Calculated properties

We ran DFT-PBE on SnGe<sub>7</sub>Si<sub>4</sub> in Cm ((010) plane strained biaxially by -2.25%, remaining dimensions unchanged) and found that its ⟨d<sub>NN</sub>⟩ is 2.402 Å, its shortest Si nearest-neighbour distance is 2.331 Å and its longest Si–X distance (X = first-shell neighbor) is 2.524 Å. We ran DFT-HSE06 on a sheet of AlN and found that its calculated minimum vertical band gap is 4.861 eV. We ran DFT-PBE on Al<sub>4</sub>ZnMgO<sub>8</sub> in F-43m ((001) in-plane biaxial strain of +3.6%) and found that its calculated density is 3.844 g/cm3, its ⟨d<sub>NN</sub>⟩ is 1.920 Å, its shortest O nearest-neighbour distance is 1.906 Å, its longest O–X distance (X = first-shell neighbor) is 2.001 Å and its strain component in the direction normal to (001) is -3.928 %. When Gd4Pd3Bi8 in P-4m2 is calculated with PBE+U, the length of lattice vector a is 4.651 Å and the c lattice constant is 19.00 Å. We ran DFT-PBEsol on Al<sub>2</sub>Ni<sub>3</sub>Ti<sub>3</sub> in Pm (ε = +2% along [001], all other strain components zero) and found that its density of states within about 0.2 eV of the Fermi energy is 0.894 states/eV per atom, its elastic strain energy is 4.211 meV per atom and its stress along the uniaxial loading direction (positive for tension) is 4.872 GPa. We ran optB88-vdW on Zr<sub>2</sub>HfCN<sub>2</sub> in P3m1 and found that its density of states within about 0.2 eV of the Fermi energy is 0.290 states/eV per atom. We ran DFT-r2SCAN on α-cristobalite SiO2 in P41212 and found that its calculated energy gap is 6.3 eV. As measured, SiO2 (hexagonal, P3121) has a band gap of 8.9 eV (direct). When Li<sub>10</sub>CdCa in P6/mmm is calculated with PET-OMAD-S (machine-learned potential) (remark: without LO-TO splitting), the top zone-centre optical mode is 454 1/cm. We ran MACE-MPA-0 (machine-learned potential) on Ge3Sn in Cmmm (remark: without LO-TO splitting) and found that its top zone-centre optical mode is 158 1/cm. When Mn<sub>3</sub>B<sub>3</sub>C in P6<sub>3</sub>/mmc is calculated with DFT-PBE, the largest atomic spin magnetic moment is 1.880 Bohr magnetons. When Zn<sub>4</sub>CdMg<sub>3</sub>Te<sub>8</sub> in Pm is calculated with MACE-MPA-0 (machine-learned potential), the incompressibility is 40 GPa. We ran DFT-PBE on NiBe<sub>12</sub> in I4/mmm and found that its calculated energy gap is 0.0 eV. We ran DFT-PBE on BaCO<sub>3</sub> in Pnma and found that its formation energy from the elements is -2.2 eV/atom. Measurements on it find a formation enthalpy of -1213 kJ/mol, or -2.5144 eV/atom (witherite, 298 K). When MoWN<sub>2</sub> in Pmm2 is calculated with DFT (LDA), the density of states within about 0.2 eV of the Fermi energy is 0.516 states/eV per atom. When Fe<sub>2</sub>In<sub>2</sub>Cs<sub>2</sub>O<sub>7</sub> in P-31m is calculated with DFT-r2SCAN, the magnetic moment per atom is 0.0 μB/atom. When SnZrPb<sub>2</sub>O<sub>6</sub> in P4mm is calculated with DFT-PBE, the calculated density is 8.198 g/cm3, the ⟨d<sub>NN</sub>⟩ is 2.159 Å, the length of lattice vector a is 5.863 Å, the c lattice constant is 4.244 Å and the mean radius of the first coordination shell around the tin site is 2.047 Å. We ran DFT-PBEsol on W<sub>3</sub>Ta<sub>2</sub>CN<sub>4</sub> in P-6m2 ((11-20) in-plane biaxial strain of +2%) and found that its calculated energy gap is 0.0 eV. We ran DFT-PBE on Al<sub>2</sub>CS in R3m and found that its calculated minimum vertical band gap is 1.818 eV. When BaNi2GeAs in C2/m is calculated with SevenNet-0 (machine-learned potential), the average volume per atom is 20 Å³ per atom. When Cd4SSe2Te in Pmm2 is calculated with DFT-HSE06, the calculated energy gap is 1.2 eV. We ran SevenNet-l3i5 (machine-learned potential) on Al<sub>4</sub>Ba in I4/mmm and found that its lowest q = 0 optical phonon frequency ν<sub>opt</sub> (minus sign if imaginary) is 33.74 1/cm. We ran DFT (LDA) on WTiS<sub>3</sub>Se in P3m1 and found that its average volume per atom is 18 Å³ per atom. We ran DFT-PBEsol on MoAl<sub>6</sub>O<sub>12</sub> in R-3 and found that its calculated minimum vertical band gap is 2.531 eV. When Si2N2O in Cmc21 (+1.2% biaxial strain in the (010) plane) is calculated with DFT-PBEsol, the lowest q = 0 optical phonon frequency ν<sub>opt</sub> (minus sign if imaginary) is 171.7 1/cm, the average ε<sub>∞</sub> is 3.393 and the isotropically averaged refractive index n(λ → ∞) is 1.842. In experiments on unstrained Si2N2O (sinoite, Cmc21), the refractive index is 1.855 (at 589 nm, greatest principal value). When Ni3Ru2Al3 in Pmm2 is calculated with PET-OMat-S (machine-learned potential), the incompressibility is 184 GPa. We ran DFT-PBE on nitratine (NaNO3) in R-3c (-0.5% uniaxial strain along [11-20]) and found that its average volume per atom is 13 Å³ per atom. Experiment gives unstrained NaNO3 (R-3c) a volume of 12.69 Å³/atom (diffraction). We ran GW (G0W0@PBE) on InSc<sub>2</sub>N<sub>3</sub> in P-3m1 and found that its calculated minimum vertical band gap is 3.125 eV. We ran PBE+D3(BJ) on HgCd<sub>2</sub>MgTe<sub>4</sub> in Cm (uniaxial [001] strain of +2.4%) and found that its harmonic average of the effective mass of holes over crystal directions is 0.178 m_e. We ran DFT-r2SCAN on KGeAsBr2 in P-6m2 (at 1.5 GPa) and found that its density of states within about 0.2 eV of the Fermi energy is 1.193 states/eV per atom. We ran GLLB-SC on HfTi2GeO8 in Imm2 (on the lattice of HfSn2GeO8) and found that its CBM effective mass is 0.96 m_e. When orthorhombic Mn<sub>2</sub>Ca<sub>3</sub>O<sub>7</sub> in Cmc2<sub>1</sub> is calculated with DFT-PBEsol (remark: doubtful), the harmonic average of the effective mass of holes over crystal directions is 2.984 m_e. When SiIn in Fm-3m is calculated with PW91 (remark: doubtful: it includes the strain energy of another functional's geometry), the structural energy difference relative to the I-4m2 form is -1.59 meV per atom.